DFT results

Hf2 O8 Si1 Sn1 (space group #119) ((110)-plane biaxial strain: -4.5%, cell clamped out of plane) was studied in DFT (r2SCAN), where its calculated direct gap Eg,dir equals 4.954 eV. Cd2 Ge1 O6 Sn1 (space group #146) was studied in LAK, where its calculated direct gap Eg,dir equals 1.915 eV. Within HSE03, BaCaTi2O6 (space group Pmm2) (+1.5% uniaxial strain along [010]) is found to have a calculated direct gap Eg,dir of 3.395 eV. Within DFT (LDA), F8 Hf1 Ti1 (space group #3) is found to have a calculated direct gap Eg,dir of 4.597 eV. ZrSi2O6 (space group C222) was studied in DFT (PBE), where its calculated direct gap Eg,dir equals 5.316 eV. rutile-type FeF2 was studied in hybrid DFT (HSE06), where its calculated direct gap Eg,dir equals 3.927 eV and its largest local magnetic moment (spin contribution) equals 3.725 μB. As measured, it has an ordered moment of 4 μB (for Fe, 23 K). Ba1 O6 Pb1 Sn2 (space group #38) (+2% (001) biaxial strain) was studied in HSE06@PBE, where its calculated direct gap Eg,dir equals 2.433 eV. W2MoO9 (space group Cmmm) was studied in DFT (r2SCAN), where its calculated direct gap Eg,dir equals 1.281 eV. rock-salt PbSe ((001)-plane biaxial strain: +1.6%, cell clamped out of plane) was studied in hybrid DFT (HSE06), where its calculated direct gap Eg,dir equals 0.980 eV. Measurements on unstrained PbSe (rocksalt, Fm-3m) find a smallest direct gap of 0.29 eV (300 K, direct). Nb1 O4 Y1 (space group #115) was studied in hybrid DFT (HSE06), where its calculated direct gap Eg,dir equals 3.427 eV. In experiments on Nb1 O4 Y1 (C2/c), the band gap is 4.1 eV (powder, absorption edge and luminescence excitation). Within GW (G0W0 from LDA), HfSnS3Se (space group P3m1) (+2.4% uniaxial strain along [1-100], other dimensions held) is found to have a calculated direct gap Eg,dir of 1.788 eV. Within HSE06@PBE, Al2 As1 Sb1 (space group #156) (-2% (0001) biaxial strain) is found to have a calculated direct gap Eg,dir of 1.175 eV. Within DFT (PBEsol), K1 O12 P3 Sn4 (space group #161) (+2.4% (0001) biaxial strain) (remark: doubtful: the cells may differ in a second way, such as a distortion that only some of them made, so their differences needn't come from the stated change) is found to have a calculated direct gap Eg,dir of 3.737 eV. MoSeTe (space group R3m) (+2.4% biaxial strain in the (0001) plane, other dimensions held) was studied in GW (G0W0 from PBEsol), where its calculated direct gap Eg,dir equals 1.489 eV. An isolated sheet of O2 W1 was studied in DFT (r2SCAN), where its calculated direct gap Eg,dir equals 2.106 eV. TiZrO4 (space group P-4m2) was studied in GW (G0W0 from PBE), where its calculated direct gap Eg,dir equals 3.931 eV. Experimentally, TiZrO4 (alloy, Pbcn) has a band gap of 3.65 eV (diffuse reflectance at room temperature). Within HSE06@PBE, t-ZrO2 (+1% (001) biaxial strain) is found to have a calculated direct gap Eg,dir of 6.008 eV. When ZrO2 (tetragonal, P42/nmc) is measured, the smallest direct gap is 5.87 eV (film, nanostructure, 5 nm layers in Al2O3 nanolaminate, Al2O3 absorption subtracted, optical transmission and reflection). Mg2Cd3Hg3Te8 (space group P222) was studied in HSE06@PBE, where its calculated direct gap Eg,dir equals 1.190 eV. Bi1 Br1 Se1 (space group #62) was studied in r2SCAN+D3(BJ), where its calculated direct gap Eg,dir equals 1.949 eV. In the lab, Bi1 Br1 Se1 (Pnma) shows a smallest direct gap of 1.54 eV (film, room-temperature photoluminescence peak). Within hybrid DFT (HSE06), an isolated sheet of Hf1 Se2 is found to have a calculated direct gap Eg,dir of 2.300 eV. Within revPBE+D3(BJ), Cl6 Cs1 Ge2 Rb1 (space group #6) (+1.6% axial strain in the [100] direction) is found to have a calculated direct gap Eg,dir of 3.803 eV. Within HSE06@PBE, O8 Si2 Sn1 Zr1 (space group #71) is found to have a calculated direct gap Eg,dir of 4.324 eV. Within hybrid DFT (HSE06), rutile NiF2 (space group P42/mnm) (+1.6% biaxial strain in the (001) plane, other dimensions held) is found to have a calculated direct gap Eg,dir of 5.929 eV and a largest local magnetic moment (spin contribution) of 1.786 μB. When unstrained NiF2 (P42/mnm) is measured, the band gap is 9.0 eV. When unstrained NiF2 (tetragonal, P42/mnm) is measured, the ordered moment is 2 μB (for Ni, 23 K). A sheet of InTeI (+0.75% uniaxial strain along a shortest lattice vector) was studied in HSE06@PBE, where its calculated direct gap Eg,dir equals 2.718 eV.